{"compound": "LaNi2P2", "space_group": "I4/mmm", "method": "r²SCAN", "electron-phonon resistivity at 300 K [micro-ohm cm]": 32.7, "observed": "resistivity = 152 μΩ cm (polycrystal, 300 K, four-probe ac)"}